Computed values

Compound & Space group & System & measured & Method & Remark & Result \\
\hline
sodium titanium disulfide (NaTiS2) & - & (11-20)-oriented film, ca. 10 Å thick, outermost sodium exchanged for lithium & - & r²SCAN & doubtful: the cells may be in different spin or electronic states, so their differences needn't come from the stated change & density of states within about 0.2 eV of the Fermi level 0.342 states/eV per atom \\
monoclinic Ga5AlN5As & Cm & - & - & r²SCAN & - & lattice constant a 12.22 Å; lattice constant b 3.306 Å; lattice constant c 7.908 Å \\
chalcopyrite zinc germanium arsenide & I-42d & W at the Ge position (W_Ge), 1 in every 10 substituted & undoped ZnGeAs2 (chalcopyrite, I-42d): band gap = 1.15 eV (300 K) & HSE & - & computed widest gap near the Fermi level 0.991 eV; computed gap between filled and empty levels 0.991 eV; net spin moment of the cell 2 μB; largest spin moment on one atom 1.257 μB \\
orthorhombic CrRh2Ni5 & Pbam & neutral antisite Cr on the Ni sublattice (Cr_Ni) (site 2 of 3), calculated in a cell of 32 atoms & - & r²SCAN & - & mean outward shift of the defect site's first shell of neighbours -0.013 Å; largest shift of a host atom 0.047 Å \\
orthorhombic CuAg4 & Immm & - & - & MACE-MPA-0 (machine-learned potential) & - & volume 17 Å³ per atom \\
rhombohedral Ga2Al3 & R-3m & neutral native Al interstitial (Al_i), calculated in a cell of 65 atoms & - & LDA & - & density of states within about 0.4 eV of the Fermi level 0.366 states/eV per atom \\
tetragonal SrRu2Ge2 & I4/mmm & (101) facet, 11.9 Å thick film & - & r²SCAN & - & work function 4.5 eV \\
monoclinic NiLi6 & C2/m & - & - & PET-OMat-S (machine-learned potential) & - & volume 16 Å³ per atom \\
cubic Sr2PdAg & Fm-3m & - & - & PET-MAD-S 1.6 (machine-learned potential) & - & formation energy -0.4 eV per atom \\
beta-lithium orthotantalate & C2/c & Pd at the Li position (Pd_Li) (site 1 of 3), 1 in every 12 substituted & - & HSE & - & lattice constant a 8.476 Å; lattice constant b 9.011 Å; lattice constant c 9.203 Å; mean distance from the doped site to its 4 nearest neighbours 2.219 Å; change in volume per atom 4.651 % \\
orthorhombic Nb2WSi6 & C222 & neutral antisite Nb on the W sublattice (Nb_W), 36-site supercell, all Δμ = 0 relative to the elemental phases & - & r2SCAN+SOC & doubtful: it includes the strain energy of another functional's geometry & formation energy -0.9 eV \\
trigonal HfTiSe3Te & P3m1 & I at the Te position (I_Te), 1 in every 4 substituted & - & PET-OMAD-S (machine-learned potential) & doubtful: it includes the strain energy of another functional's geometry & substitution energy -0.3 eV \\
open-framework Si (Si24) & Cmcm & Ni substituting for Si (site 1 of 3), 1 in 36 & - & r²SCAN & - & lattice constant a 3.776 Å; lattice constant b 10.74 Å; lattice constant c 12.71 Å; mean distance from the doped site to its 4 nearest neighbours 2.271 Å; change in volume per atom -0.986 % \\
rhombohedral Cd4S3Te & R3m & (11-20) facet, 8.5 Å thick film & - & HISS+SOC & - & computed band gap 2.4 eV \\
H3SeBr & R3m & - & - & r2SCAN+D3(BJ) & doubtful: it relaxed to a cell whose proportions differ from the given one's by over 8% & volume 16 Å³ per atom \\
MgAs2O6 & P-31m & - & - & SevenNet-l3i5 (machine-learned potential) & - & bulk modulus 133 GPa \\
K3CrH6 & Fm-3m & (110) surface, 11.9 Å film & - & r2SCAN+rVV10 & - & net magnetic moment 0.3 μB per atom \\
monoclinic YPt2In & P2_1/m & (100) facet, 10.5 Å thick film & - & r²SCAN & - & mean distance to the nearest neighbour 2.812 Å; distance between the film's outermost nuclei 8.709 Å; shortest distance between two atoms 2.757 Å \\
orthorhombic Ti4ZnN2 & Cmcm & neutral Zn-site vacancy (V_Zn), 42-site supercell, all Δμ = 0 relative to the elemental phases & - & GGA-PBEsol & - & formation energy 1.6 eV \\
monoclinic Bi2SO6 & C2/c & - & - & r²SCAN & - & lattice constant a 14.23 Å; lattice constant b 4.230 Å; lattice constant c 8.191 Å; β of the conventional cell 106.7 ° \\
hcp silver & P6_3/mmc & - & a = 2.93, c = 4.79 Å (diffraction); Ag (cubic, Fm-3m): density = 10.49 g/cm³ & r²SCAN & - & lattice constant a 2.903 Å; lattice constant c 4.753 Å; density 10.33 g/cm³; mean distance to the nearest neighbour 2.903 Å; shortest distance between two atoms 2.903 Å \\
cubic NbRhCo4 & F-43m & neutral N interstitial (N_i), 24-site supercell, all Δμ = 0 relative to the elemental phases & - & HSE & doubtful: it includes the strain energy of another functional's geometry & formation energy 0.2 eV \\
monoclinic TaMo3S4Te4 & Pm & - & - & vdW-DF2 & - & density of states within about 0.4 eV of the Fermi level 0.316 states/eV per atom \\
monoclinic HfPd5Cu2 & C2/m & neutral antisite Pd on the Cu sublattice (Pd_Cu), 32-site supercell, all Δμ = 0 relative to the elemental phases & - & PET-OMat-S (machine-learned potential) & - & formation energy 0.3 eV \\